formula, space group, case, experiment, functional, remark, result
In₂PSb, P3m1, +1% axial strain in the [0001] direction, -, PBE, without LO-TO splitting, ω_max(Γ) 273 cm^-1
Sn₄S₃Te, R-3m, -, -, LDA, doubtful: it includes the strain energy of another functional's geometry, E_form -0.4 eV per atom
Zn₂MgO₃, Cmc2₁, ordered Cmc21 structure with 44% unlike-atom pairs, -, PBEsol, doubtful: it includes the strain energy of another functional's geometry, "E − E(Cmc21 order, 33% unlike pairs) -1.497 meV atom⁻¹"
Mg₂SiO₄, P-3m1, pressurized to 7.5 GPa, Mg2SiO4 (Pnma) at ambient pressure: volume = 10.34 Å³/atom (diffraction), PBE, -, V/N 10 Å³/atom
fcc Cu, -, -, volume = 11.58 Å³/atom (diffraction), SevenNet-l3i5 (machine-learned potential), -, V/N 12 Å³/atom
Zn₄SnMgO₆, P3m1, -, -, PW91, -, calculated bandgap energy 0.1 eV
InGa3As4, Amm2, -, -, PBEsol, -, E_form -0.3 eV per atom
Nb₂CSb MAX phase, -, -, -, MACE-MPA-0 (machine-learned potential), -, "elastic stiffness constant C44 90.28 GPa; νH 0.323; longitudinal sound speed in the polycrystalline material 6.027 km/s; speed of sound (shear waves, polycrystal) 3.080 km/s; Debye temperature ΘD from the average sound velocity 406.8 K"
ZrSnGe₂S₈, Pmm2, -, -, LDA, doubtful: it includes the strain energy of another functional's geometry, E_form -0.7 eV per atom
In₂AsP, P-4m2, "(001) biaxial strain, ε∥ = +2.4%, ε⊥ = 0", -, GFN1-xTB (tight binding), -, lowest q = 0 optical phonon frequency ν_opt (minus sign if imaginary) 47.34 cm^-1
CaMgNH, I-4m2, on the lattice of CaMgNF, -, PBE+rVV10L, -, calculated Eg^dir 1.848 eV
SnGeO₂S₂, Cmmm, pressurized to 12 GPa, -, PBE, -, lattice parameter a 6.411 angstrom; lattice constant b 8.067 angstrom; unit cell dimension c 3.360 angstrom; D_calc 5.495 g/cc; mean nearest-neighbour distance 2.082 angstrom; minimum first-shell distance around Ge 1.938 angstrom
InLiPI, R3m, -, -, PBEsol, -, E_form -0.6 eV per atom
ScKN₂I₂, P4/mbm, -, -, PBEsol, -, V/N 30 Å³/atom
Cd₃Mg₃Sb₄, P-42m, -, -, PBEsol, -, V/N 29 Å³/atom
Ge₂Si, I-4m2, -, -, LDA, -, calculated Eg^dir 0.405 eV
bct C, I4/mmm, -, "C (Fd-3m): volume = 5.67 Å³/atom (323 K, diffraction)", PBE, -, V/N 6 Å³/atom
m-ZrO₂, -, (001) plane strained biaxially by +1.5%, -, LDA, -, harmonic mean of the directional hole effective masses 2.393 m_e; energy relative to the unstrained structure 6.733 meV atom⁻¹; avg. in-plane stress (+ = tension) 6.240 GPa
CuAgCo₂, R3m, -, -, PBEsol, -, lattice parameter a 2.597 angstrom; unit cell dimension c 25.34 angstrom; D_calc 9.738 g/cc; mean nearest-neighbour distance 2.466 angstrom; minimum first-shell distance around Cu 2.520 angstrom; maximum distance from Cu to its first-shell neighbors 2.728 angstrom
Mo₃CB₂, Amm2, -, -, r2SCAN, -, V/N 11 Å³/atom
VTiO₄, I-4m2, (110) plane strained biaxially by -1.2%, -, PBEsol, -, lattice parameter a 3.744 angstrom; unit cell dimension c 9.250 angstrom; D_calc 4.170 g/cc; mean nearest-neighbour distance 1.906 angstrom; minimum first-shell distance around V 1.899 angstrom; maximum distance from V to its first-shell neighbors 1.918 angstrom
GaIn₃Se₃S, P3m1, +0.8% axial strain in the [11-20] direction, -, PBE+D3(BJ), -, lattice parameter a 3.927 angstrom; unit cell dimension c 16.29 angstrom; D_calc 5.186 g/cc; mean nearest-neighbour distance 2.584 angstrom; minimum first-shell distance around Ga 2.523 angstrom; maximum distance from Ga to its first-shell neighbors 2.625 angstrom
wurtzite GaN, -, -, band gap = 3.4 eV (2H), PBE0@PBE, -, calculated bandgap energy 3.9 eV
InGaAl2N4, P3m1, -, -, PBE, -, harmonic mean of the directional hole effective masses 0.650 m_e